Calculated properties

P2 Sc1 Ta1 in P6_3/mmc by PET-MAD-S 1.6 (machine-learned potential) => elastic stiffness constant C44 101.5 GPa
nickeline (NiAs) in P63/mmc, -3% biaxial strain in the (0001) plane, other dimensions held by DFT (PBE) (remark: without LO-TO splitting) => highest optical phonon frequency at Γ 294 cm^-1
Al2Ga2SiO8 in C2/m, +0.8% uniaxial strain along [100] by DFT (PBEsol) => average volume per atom 10.0 Å3/atom
zinc-blende CuCl in F-43m, -2% uniaxial strain along [001] by PBE+D4 (remark: without LO-TO splitting) => highest optical phonon frequency at Γ 146 cm^-1 [observed: unstrained CuCl (F-43m): highest zone-centre phonon = 166 cm⁻¹ (4.2 K, inelastic neutron scattering)]
hcp copper by GFN1-xTB (tight binding) => lowest Γ-point phonon frequency excluding acoustic modes (imaginary reported as negative) 63.91 cm^-1
In3ScN4 in P3m1 by SevenNet-l3i5 (machine-learned potential) => average volume per atom 15.7 Å3/atom
Mo2 O3 Se3 in Cmm2, pressurized to 4 GPa by DFT (PBEsol) => average volume per atom 20.5 Å3/atom
Ca1 Co4 Mn1 O8 in F-43m by PBE+U => net magnetic moment μ 0.36 μB/atom
LiCuH2 in R-3m, started as C2/m by DFT (LDA) (remark: doubtful: it includes the strain energy of another functional's geometry) => energy difference ΔE with respect to the P4/mmm phase 53.40 meV atom⁻¹
C3 Ge1 Si4 in P-43m by LAK (remark: doubtful) => density of states N(E) averaged over approximately EF ± 0.2 eV 0.084 states/eV per atom
Cu2 Na2 O6 Te1 in C2/m by DFT (PBEsol) => net magnetic moment μ 0.00 μB/atom
ordered Hf0.5Ti0.5O2 in P2_1/c, [100] axis strained uniaxially by -2% by DFT (PBEsol) => lowest Γ-point phonon frequency excluding acoustic modes (imaginary reported as negative) -145.0 cm^-1
Pt1 Se1 Te1, 2D sheet, biaxial in-plane strain ε = +0.5% by LDA (VWN) => density of states N(E) averaged over approximately EF ± 0.2 eV 0.308 states/eV per atom
C1 Ge1 O4 in Cc by LAK (remark: doubtful: it includes the strain energy of another functional's geometry) => enthalpy of formation -1.37 eV/atom
Au3 Pd1 in I4/mmm by DFT (PBEsol) => average volume per atom 16.3 Å3/atom
magnesium metagermanate in P4mm by DFT (LDA) (remark: without LO-TO splitting) => highest optical phonon frequency at Γ 758 cm^-1 [observed: MgGeO3 (R-3): highest zone-centre phonon = 719 cm⁻¹ (powder, 293 K, Raman spectroscopy)]
BiSbTe3 in P21/m, -1% biaxial strain in the (001) plane by DFT (LDA) => average volume per atom 32.1 Å3/atom
Cd1 Hg1 Mg1 S3 in P3m1 by PET-MAD-S 1.6 (machine-learned potential) => lowest Γ-point phonon frequency excluding acoustic modes (imaginary reported as negative) 27.50 cm^-1
tetratantalum hafnium pentacarbide in Immm, [001] axis strained uniaxially by +0.5% by DFT (r2SCAN) => density of states N(E) averaged over approximately EF ± 0.2 eV 0.253 states/eV per atom, strain energy per atom 0.459 meV atom⁻¹, tension-positive uniaxial stress 2.562 GPa
O6 Pb1 Sr2 Ti1 in Fm-3m, with the lattice vectors of Ba2TiPbO6 by DFT (PBE) => mean nearest-neighbor separation 2.206 Å, mean bond length between the Sr site and its 12 nearest neighbours 2.960 Å
silver bismuth sulfide in R-3m, [11-20] axis strained uniaxially by +2.4% by HSE06@PBE => calculated lowest direct band-gap energy E_dir 1.634 eV
S2 Y1 Zr1 in R-3m, pressurized to 9 GPa by SevenNet-0 (machine-learned potential) (remark: doubtful: it relaxed to a cell whose proportions differ from the given one's by over 8%) => average volume per atom 18.2 Å3/atom
wurtzite Si0.5Ge0.5, uniaxial strain ∥ [1-100]: +2%, transverse dimensions constant by HSE06@PBE => calculated lowest direct band-gap energy E_dir 0.728 eV
NaLiNb2O6 in R3 by DFT (r2SCAN) => enthalpy of formation -2.81 eV/atom
Cd1 S3 Te3 Zn5 in P3m1 by Stillinger-Weber (force field) => lowest Γ-point phonon frequency excluding acoustic modes (imaginary reported as negative) 33.29 cm^-1
D022 tantalum trialuminide in I4/mmm, [110] axis strained uniaxially by +1% by EAM (force field) => lowest Γ-point phonon frequency excluding acoustic modes (imaginary reported as negative) 114.4 cm^-1
ordered Cd0.5Zn0.5S in P3m1 by DFT (PBEsol) (remark: doubtful) => relative permittivity εr (electronic contribution, averaged over directions) 6.248, polarization-averaged long-wavelength refractive index 2.500
Mg2ZrSnO6 in Fm-3m by MACE-MPA-0 (machine-learned potential) => average volume per atom 13.5 Å3/atom
rock-salt HfC in Fm-3m, -2% uniaxial strain along [001] by DFT (PBEsol) (remark: without LO-TO splitting) => highest optical phonon frequency at Γ 526 cm^-1
lead zirconate in Amm2, uniaxial strain ∥ [010]: +2%, transverse dimensions constant by DFT (r2SCAN) => mean nearest-neighbor separation 2.106 Å, shortest Pb–X distance (X in the first shell) 2.342 Å, maximum distance from Pb to its first-shell neighbors 2.663 Å
CuAu-ordered GaAlAs2 in P-4m2, -1.5% biaxial strain in the (001) plane by rSCAN => average volume per atom 22.4 Å3/atom
Al1 Ga1 O6 Sc2 in R3 by DFT (PBEsol) (remark: without LO-TO splitting) => highest optical phonon frequency at Γ 665 cm^-1